Simulation summary

| compound | space group | method | remark | volume [Å³/atom] | experiment |
|---|---|---|---|---|---|
| SrS2 | C2/c, #15 | HSE06 | - | 25.7 | - |
| LiSrAs | Pnma | PBEsol | - | 22.5 | volume = 23.13 Å³/atom (295 K, diffraction) |
| Rb5CuO2Te | P4/mmm | PBEsol | - | 32.0 | - |
| InTi4GeC2 | P-6m2, #187 | PBEsol | - | 13.8 | - |
| Ag3AuZn | Cm, #8 | PBEsol | - | 16.2 | - |
| Cu3CaSiGe3O12 | R-3, #148 | r2SCAN+rVV10 | - | 9.1 | - |
| AlTlPo2 | I4/mcm, #140 | r2SCAN | - | 34.0 | - |
| ScZrGe4 | Amm2 | r2SCAN | - | 18.3 | - |
| In2AsSb | I-42d, #122 | r2SCAN | - | 31.7 | - |
| Pt2W2NbSi6 | Cm, #8 | r2SCAN+SOC | - | 14.5 | - |
| In4AsNSb2 | Pm, #6 | r2SCAN | - | 27.7 | - |
| TiPt5Au3 | Imm2 | EAM (force field) | - | 15.9 | - |
| YbPt5 | P6/mmm | r2SCAN | - | 17.9 | - |
| AuNb3 | P4/mmm, #123 | PBEsol | - | 17.4 | AuNb3 (Pm-3n): volume = 17.56 Å³/atom (diffraction) |
| NiCoPdFeMn2 | I4mm, #107 | SevenNet-l3i5 (machine-learned potential) | doubtful: it relaxed to a cell whose proportions differ from the given one's by over 8% | 12.9 | - |
| VSnO4 | I41md | r2SCAN+D3(BJ)-ATM | - | 10.9 | - |
| Nb2Ti4CN5 | C2/m, #12 | PET-OMAD-S (machine-learned potential) | - | 9.8 | - |
| ScBN2 | P3m1 | MACE-MPA-0 (machine-learned potential) | - | 10.0 | - |
| RbCO2 | Pbam | r2SCAN | - | 16.0 | volume = 16.09 Å³/atom (diffraction) |
| Co4MoNb | P-3m1, #164 | PBEsol | - | 11.9 | - |
| Ga2Mg | I4/mmm, #139 | PET-OMat-S (machine-learned potential) | - | 19.3 | Ga2Mg (P63/mmc): volume = 19.01 Å³/atom (diffraction) |
| Al2InTlPo4 | I422, #97 | vdW-DF-cx | - | 32.4 | - |
| tolovkite (IrSbS) | P213 | HSE06 | - | 18.3 | IrSbS (Pca21): volume = 18.23 Å³/atom (diffraction) |
| ZnFe | P4/mmm, #123 | MACE-MPA-0 (machine-learned potential) | - | 12.8 | - |